Simulation summary

gamma-copper(I) bromide [F-43m, no. 216] / PET-OMAD-S (machine-learned potential) / volume per atom: 21.8 A^3/atom [lab value: volume 23.09 Å³/atom (diffraction)]